## Mg₃Cd₃S₂Se₄ [No. 156], Al-on-Cd substitution (Al_Cd) (next to 3 S and 1 Se), 1 in 12
r²SCAN results
lattice constant a: 4.220 Å
lattice constant c: 20.45 Å
mean distance from the doped site to its 4 nearest neighbours: 2.346 Å
change in volume per atom: -0.346 %

## Pt₅Se₆Te₄ [No. 164], In-on-Pt substitution (In_Pt) (next to 3 Se and 3 Te), 1 in 20
r²SCAN+D3(BJ) results
lattice constant a: 3.876 Å
lattice constant c: 25.81 Å
mean distance from the doped site to its 6 nearest neighbours: 2.795 Å
change in volume per atom: 0.764 %

## CsAg₃F₆ [No. 1]
r²SCAN results
lattice constant a: 6.076 Å
lattice constant b: 6.093 Å
lattice constant c: 6.162 Å

## YbAgBi [P63mc]
r²SCAN results
lattice constant a: 4.842 Å
lattice constant c: 7.701 Å
density: 10.41 g/cm³
mean distance to the nearest neighbour: 2.973 Å
shortest distance between two atoms: 2.898 Å
expt.: a = 4.806, c = 7.776 Å (powder XRD)

## Sc₃In₂GaN₆ [No. 6]
r²SCAN results
lattice constant a: 4.539 Å
lattice constant b: 4.535 Å
lattice constant c: 7.110 Å

## MgHg₂Zn₅S₈ [No. 156], Al-on-Zn substitution (Al_Zn) (site 4 of 5), 1 in 15
r²SCAN results
lattice constant a: 3.910 Å
lattice constant c: 26.10 Å
mean distance from the doped site to its 4 nearest neighbours: 2.297 Å
change in volume per atom: 0.760 %

## Mg₃AlB₈ [No. 191]
r²SCAN results
lattice constant a: 3.050 Å
lattice constant c: 13.68 Å

## Zn2Hg2SeTe3 [Cm]
GGA-PBEsol results
lattice constant a: 7.588 Å
lattice constant b: 4.387 Å
lattice constant c: 14.52 Å
density: 6.935 g/cm³
mean distance to the nearest neighbour: 2.610 Å
mean distance from Se to its nearest neighbour: 2.435 Å

## MgZrAl [P-62m], Cd substituting for Al (next to 2 Al, 3 Mg and 6 Zr), 1 in 9
r²SCAN results
lattice constant a: 7.925 Å
lattice constant c: 3.321 Å
mean distance from the doped site to its 11 nearest neighbours: 3.046 Å
change in volume per atom: 0.947 %

## Ru₄Zn₂GaGe [No. 123]
r²SCAN results
lattice constant a: 4.229 Å
lattice constant c: 5.985 Å

## niobium diboride [No. 164], Se-on-B substitution (Se_B), 1 in 36
r²SCAN results
lattice constant a: 3.121 Å
lattice constant c: 3.383 Å
mean distance from the doped site to its 3 nearest neighbours: 2.045 Å
change in volume per atom: 3.019 %

## Cu2MoBr6, Cl substituting for Br in a sheet, 1 in 24
GGA-PBEsol results
lattice constant a: 6.537 Å
height between the outermost atoms: 3.077 Å
mean distance from the doped site to its 2 nearest neighbours: 2.289 Å
change in area per atom: -0.341 %